Fe11Pt5 (#123) / DFT (r2SCAN) / V/N 13 Å³/atom
MnAu (#123) / DFT (r2SCAN) / V/N 16 Å³/atom
YInO3 (#148) / DFT (r2SCAN) / V/N 14 Å³/atom [expt.: YInO3 (P63cm): volume = 13.86 Å³/atom (diffraction)]
LiH9C5O2 (#14) / r2SCAN+rVV10 / V/N 8 Å³/atom [expt.: volume = 8.75 Å³/atom (100 K, diffraction)]